Simulation summary

DFT (PBEsol) predicts that rhombohedral La2CCl (R-3m, no. 166) has a unit cell dimension a of 3.813 Å, a lattice parameter c of 21.59 Å, a ρ of 5.960 g/cm^3 and a mean NN distance of 2.739 Å. Experiment gives it a = 3.878, c = 21.691 Å (diffraction).